Calculated properties

We ran LDA on MgIn2GeO6 (P-6m2) (at 2 GPa) and found that its lattice constant a is 3.395 Å, its lattice constant c is 11.40 Å, its density is 6.166 g/cm³, its mean distance to the nearest neighbour is 1.933 Å, its shortest distance from O to its first shell of neighbours is 1.762 Å and its longest distance from O to its first shell of neighbours is 2.060 Å.

When In0.25Ga0.75N (alloy, P63mc) is measured, the band gap is 2.55 eV (film, 105 nm, 295 K, optical transmission). We ran PBE on orthorhombic ordered In0.25Ga0.75N (Amm2, orthorhombic) (-1.5% biaxial strain in the (010) plane) and found that its computed band gap is 0.67 eV.

When CsCl-type LiAu is calculated with TPSS, the density of states within about 0.2 eV of the Fermi level is 0.240 states/eV per atom and the mean Fermi velocity is 11.28 10⁵ m/s.

In the lab, unstrained Ga0.25Al0.75As (alloy, F-43m) shows a smallest direct gap of 2.42 eV (300 K, Schottky barrier photoresponse). We ran HSE06@PBE on monoclinic ordered Ga0.25Al0.75As (Pm, monoclinic) (+2.25% shear strain between [001] and [100]) and found that its computed smallest direct gap is 1.719 eV.

When rutile TiO2 (P42/mnm) is calculated with PET-MAD-S 1.6 (machine-learned potential), the lowest optical phonon at the zone centre (negative if imaginary) is -113.2 cm⁻¹.

When orthorhombic ordered Sn0.25Ge0.75O2 (Cmmm, orthorhombic) (+2.4% uniaxial strain along [010], other dimensions held) is calculated with PBEsol, the electron effective mass is 0.19 electron masses.

We ran LDA on Na3LiZn2S4 (Imm2) (at 20 GPa) and found that its electron effective mass is 0.30 electron masses.

We ran MACE-MPA-0+D3(BJ) (machine-learned potential) on trigonal ordered SnS1.25Se0.75 (P3m1, trigonal) (+1.6% biaxial strain in the (0001) plane) and found that its volume is 24.1 Å³ per atom.